Simulation summary

formula	symmetry	case	method	result	experiment
ordered Hf0.5Ti0.5O2	I-4m2	-	rSCAN	calculated minimum direct energy gap 2.937 eV	-
Sn2SSe	R-3m	-	PET-OMat-S (machine-learned potential)	average volume per atom 26 Å^3/atom	-
MnNi2Cu2	I4/mmm	-	PBEsol	mass per unit volume 8.956 g/cm³; ⟨d_NN⟩ 2.465 Å; lattice parameter a 2.504 Å; cell length c 17.70 Å; ⟨d_NN⟩ (Mn site, 12-fold coordination) 2.540 Å	-
NaMgAs	P4/nmm	-1.5% biaxial strain in the (001) plane	r2SCAN+rVV10	calculated E_g 1.8 eV	-
2H-WSe2	P63/mmc	+0.5% biaxial strain in the (0001) plane	HSE06@PBE	calculated E_g 1.3 eV	unstrained WSe2 (layer-type, P63/mmc): band gap 1.2 eV
ordered LiTa0.5Nb0.5O3	Fm-3m	-	PBE	average volume per atom 12 Å^3/atom	-
Pb3HgSeTe3	R3m	-	revTPSS	directional harmonic mean hole mass ⟨1/m_h*⟩⁻¹ 0.207 m_0	-
ordered Ba0.5Sr0.5TiO3	P4/mmm	-	PBEsol	elastic stiffness coefficient c33 332.4 GPa; elastic stiffness coefficient c44 118.1 GPa; Poisson's ratio ν_H in the Hill approximation 0.239; polycrystalline longitudinal sound velocity 7.689 km s⁻¹; aggregate shear-wave velocity V_S 4.504 km s⁻¹; Debye temperature from elastic wave velocities 646.1 K	-
ScIn2AlO6	P-6m2	-	MACE-MPA-0 (machine-learned potential)	Hill-averaged shear modulus G_H 68.87 GPa; VRH Young's modulus 180.6 GPa; elastic stiffness coefficient c11 248.2 GPa; elastic stiffness coefficient c12 142.3 GPa; elastic stiffness coefficient c13 99.73 GPa; elastic stiffness coefficient c33 257.1 GPa	-
PbSiP2	R3m	at 2 GPa	PBE+rVV10L	average volume per atom 25 Å^3/atom	-
4H-SiC	-	+1% biaxial strain in the (0001) plane	LDA	strain energy 3.830 meV per atom; half-trace of the in-plane stress tensor (compression negative) 5.950 GPa	-
RbBiO3	Pm-3m	-	PET-OMat-S (machine-learned potential)	polycrystalline longitudinal sound velocity 4.910 km s⁻¹; aggregate shear-wave velocity V_S 3.038 km s⁻¹; Debye temperature from elastic wave velocities 393.1 K	-
rock-salt BaSe	-	-	GW (G0W0@PBE)	calculated minimum direct energy gap 3.435 eV	smallest direct gap 3.66 eV (NaCl structure, 2 K, at X)
CeOS	F-43m	-	SevenNet-0 (machine-learned potential)	lowest optical-branch frequency at the BZ center (negative for an imaginary mode) 84.95 cm⁻¹	-
Li2TiTeO6	R3	-	HSE06	calculated E_g 4.0 eV	Li2TiTeO6 (Pnn2): band gap 3.67 eV
MoSSe	P-3m1	-	PBE+D3(BJ)	average volume per atom 18 Å^3/atom	-
SnO2	P42/nmc	-	PET-OMat-S+D3(BJ) (machine-learned potential)	average volume per atom 12 Å^3/atom	SnO2 (P42/mnm): volume 11.91 Å³/atom (diffraction)
heazlewoodite-type Ni3Se2	-	-0.5% biaxial strain in the (0001) plane	LDA	lowest optical-branch frequency at the BZ center (negative for an imaginary mode) 161.3 cm⁻¹	-
osbornite (TiN)	-	-	r2SCAN	electronic density of states near the Fermi level (within about 0.2 eV) 0.409 states/eV per atom; mean magnitude of the group velocity on the Fermi surface 7.300 10⁵ m/s; Hill-averaged shear modulus G_H 200.4 GPa; VRH Young's modulus 490.6 GPa; elastic stiffness coefficient c11 613.5 GPa; elastic stiffness coefficient c12 137.8 GPa	shear modulus 192 GPa (cubic), Young's modulus 440 GPa, C11 625 GPa (cubic), C12 165 GPa (cubic)
TiNbS4	Cmmm	-	PBEsol	average volume per atom 19 Å^3/atom	-
Pb3Si2C	I-4m2	-	SevenNet-l3i5 (machine-learned potential)	elastic stiffness coefficient c44 19.89 GPa; Poisson's ratio ν_H in the Hill approximation 0.373; polycrystalline longitudinal sound velocity 3.482 km s⁻¹; aggregate shear-wave velocity V_S 1.566 km s⁻¹; Debye temperature from elastic wave velocities 174.7 K	-
LaTaO4	I-4m2	+0.5% uniaxial strain along [110]	PBEsol	mean ε_trans -0.208 %	-
ordered Hg0.5Zn0.5Te	R3m	-	PBEsol	lattice parameter a 4.448 Å; cell length c 43.74 Å; mass per unit volume 6.928 g/cm³; ⟨d_NN⟩ 2.696 Å; shortest Hg–neighbor distance in the first coordination shell 2.782 Å; d_max from Hg to its first coordination shell 2.801 Å	-
Ti3InN	Pm-3m	+2.25% uniaxial strain along [110]	SevenNet-0+D3(BJ) (machine-learned potential)	strain energy 3.381 meV per atom; axial stress under uniaxial loading (tensile positive) 3.354 GPa	-